Computed values

LAK predicts that Co₂FePd (P6̄m2) has a theoretical E_gap of 0.00 eV.
DFT (PBE) gives InO₄ScZn (R3m) (on the lattice of InGaZnO4) a theoretical E_gap of 2.29 eV.
HSE06@PBE gives O₃Sn₂Zn (C2/m) a theoretical E_gap of 1.96 eV.
HSEsol predicts that ordered Hf₀.₅Zr₀.₅Se₂ (I4̄m2) (+1.5% uniaxial strain along [001]) (remark: doubtful: the step to a band edge, which was taken from another method's bands, may not hold here) has a theoretical E_gap of 0.44 eV.
HSEsol predicts that MnCr2O4 (I41md) (-1.5% biaxial strain in the (100) plane) has a theoretical E_gap of 3.75 eV. In the lab, unstrained MnCr2O4 (Fd-3m) shows a band gap of 2.5 eV (single crystal, 10 K, optical conductivity onset from reflectivity).
HSE06@PBE gives As₃Ga₂In₄P₃ (Cm) (-2.25% uniaxial strain along [001], other dimensions held) a theoretical E_gap of 1.05 eV.
PBE+SOC gives cubic NaO₃Ta (Pm3̄m) (-3% uniaxial strain along [001]) a theoretical E_gap of 2.11 eV. Experimentally, unstrained NaO3Ta (phase not stated) has a band gap of 4.0 eV (powder, NiO-loaded photocatalyst).
DFT (PBE) gives Co₃Ru₄ (R3̄m) a theoretical E_gap of 0.00 eV.
r2SCAN meta-GGA gives CuSbTe₂ (P3m1) a theoretical E_gap of 0.00 eV.
HSEsol predicts that AgCl₈CuIn₂ (P4̄) (on the lattice of Sc2AgCuCl8) has a theoretical E_gap of 2.90 eV.
DFT (PBEsol) gives Ge₂PbSn (Pmm2) (+4.5% shear strain between [010] and [100]) a theoretical E_gap of 0.00 eV.
PBE+D3 gives CsLaS₂ (R3̄m) (+3% shear strain between [0001] and [1-100]) a theoretical E_gap of 2.50 eV.
HSE06@PBE gives ordered Sn₀.₂₅Ge₀.₅Si₀.₂₅O₂ (Cmmm) (-1.5% uniaxial strain along [100]) a theoretical E_gap of 3.76 eV.
DFT (PBE) gives As₃W₂ (C2/m) (-0.8% uniaxial strain along [100]) a theoretical E_gap of 0.00 eV. Measurements on unstrained As3W2 (C2/m) find a band gap of 0 eV (metallic, no gap).
HSE06@PBE gives Ba₂O₇Ta₂ (Fd3̄m) a theoretical E_gap of 2.67 eV.
r2SCAN meta-GGA gives Sn5Ge3 (Cm) (Cm order with 75% unlike pairs) a theoretical E_gap of 0.00 eV.
DFT (PBEsol) predicts that MnO₈Sr₃V (R3m) has a theoretical E_gap of 1.08 eV.
GW (G0W0@PBE) predicts that half-Heusler PdSnZr (-0.75% biaxial strain in the (111) plane) has a theoretical E_gap of 0.67 eV.
DFT (PBEsol) predicts that CoLi₇Mn₄O₁₂ (C2) (+2% biaxial strain in the (001) plane, other dimensions held) (remark: not the ground state) has a theoretical E_gap of 0.00 eV.
GW (G0W0@PBE) predicts that CdHgS2 (P-4m2) has a theoretical E_gap of 0.72 eV.
HSE06@PBE gives a 2D slab of MoS₂ (-0.8% biaxial strain in its plane) a theoretical E_gap of 2.42 eV.
WC predicts that AlCu (R3̄m) (on the lattice of PtCu) has a theoretical E_gap of 0.00 eV. When unstrained AlCu (body-centered orthorhombic) is measured, the band gap is 0 eV (metallic, no gap).
DFT (PBE) predicts that O₅TaV (P2₁/m) (+2.4% biaxial strain in the (001) plane, other dimensions held) has a theoretical E_gap of 1.53 eV.
DFT (PBE) gives Pt10In2CS (Pmmm) (at 1.5 GPa) a theoretical E_gap of 0.00 eV.
PBE0@PBE gives ordered Mg₀.₂₅Cd₀.₂₅Zn₀.₅O (P3m1) a theoretical E_gap of 2.04 eV.
r2SCAN meta-GGA predicts that vacancy-ordered double perovskite Cs2TeCl6 (Fm-3m) (-1.6% uniaxial strain along [110]) has a theoretical E_gap of 2.95 eV. Measurements on unstrained Cs2TeCl6 (Fm-3m) find an optical gap of 3.15 eV (powder, 300 K, UV-vis absorption).
GFN1-xTB (tight binding) predicts that ordered Ge₀.₁₂₅Si₀.₈₇₅C (P3m1) (+1.5% shear strain between [1-100] and [0001]) has a theoretical E_gap of 2.50 eV.
DFT (PBEsol) predicts that Mg₂O₄Si (Fd3̄m) has a theoretical E_gap of 4.66 eV. Experimentally, Mg2O4Si (forsterite, olivine, Pnma) has a band gap of 8.8 eV (approximate).
HSE06@PBE predicts that MgN₂Si (R3m) has a theoretical E_gap of 2.96 eV. As measured, MgN2Si (Pna21) has a band gap of 5.6 eV (X-ray emission and absorption).
GLLB-SC gives PbFCl-type BaFI a theoretical E_gap of 6.44 eV.
DFT (PBE) gives FeSe (R3̄m) a theoretical E_gap of 0.00 eV.
PBEsol+D3(BJ) gives As₄OSe (Pc) (at 4 GPa) a theoretical E_gap of 0.00 eV.